[PBEsol+SOC] NiPt in R-3m, #166, (10-10) in-plane biaxial strain of +2.25%: density of states within about 0.2 eV of the Fermi level = 1.576 states/eV per atom, largest spin moment on one atom = 0.760 μB, largest orbital moment on one atom, in size = 0.068 μB; vs expt.: unstrained Ni0.5Pt0.5 (alloy, Fm-3m): ordered moment = 0.28 μB (for Ni, magnetic diffuse neutron scattering)
[r2SCAN+rVV10] NiAu3 in P4/mmm, #123, (001) in-plane biaxial strain of -1.5%: density of states within about 0.2 eV of the Fermi level = 0.549 states/eV per atom, mean Fermi velocity = 5.509 10⁵ m/s, energy relative to the unstrained cell = 1.579 meV/atom, mean in-plane stress, positive in tension = -0.989 GPa
[PET-MAD-S 1.6+D3(BJ) (machine-learned potential)] Cu4Zn2Sn2SeS7 in Pm, #6: volume = 20 Å³/atom
[GGA-PBEsol] Hf2TiMoN4 in P2/m, #10 (remark: without LO-TO splitting): highest zone-center phonon frequency = 593 cm-1
[HISS] Na3CdH5 in I4/mcm, #140: calculated band gap = 4.5 eV
[DD-r2SCANH] β-silicon nitride, +2% [0001] uniaxial strain, lateral dimensions fixed: calculated band gap = 6.5 eV; vs expt.: unstrained Si3N4 (amorphous): band gap = 5.0 eV (approximate value)
[SOGGA11] InAl2B2N5 in Imm2, #44, uniaxially strained by -3% along [001]: volume = 9 Å³/atom
[MACE-MPA-0 (machine-learned potential)] strontium metatantalate in P-31m, #162: volume = 15 Å³/atom; vs expt.: SrTa2O6 (Pnma): volume = 13.12 Å³/atom (diffraction)
[GFN1-xTB (tight binding)] copper, (110) in-plane biaxial strain of +0.5%: energy relative to the unstrained cell = 0.139 meV/atom, mean in-plane stress, positive in tension = 0.362 GPa
[HISS] Ti5Ir in Cmmm, #65: lowest optical phonon at the zone centre (negative if imaginary) = 78.75 cm⁻¹
[HISS] ScAu2Si2 in I4/mmm: volume = 17 Å³/atom
[AM05] Cu4GaAl3 in P4/mmm: density of states within about 0.2 eV of the Fermi level = 0.270 states/eV per atom
[DD-r2SCANH] ScSnTe3 in P-31m, #162: calculated band gap = 0.9 eV
[WC] BaBi2O4 in Cmcm, #63: calculated band gap = 1.0 eV
[PBE0] ZnGa2GeN4 in Pmm2, #25: calculated smallest direct gap = 2.523 eV; vs expt.: ZnGa2GeN4 (alloy, P63mc): band gap = 3.02 eV
[HSE06] Rh4S3OCl4 in P3m1, #156 (remark: doubtful): hole mass (harmonic mean over directions) = 2.122 m_e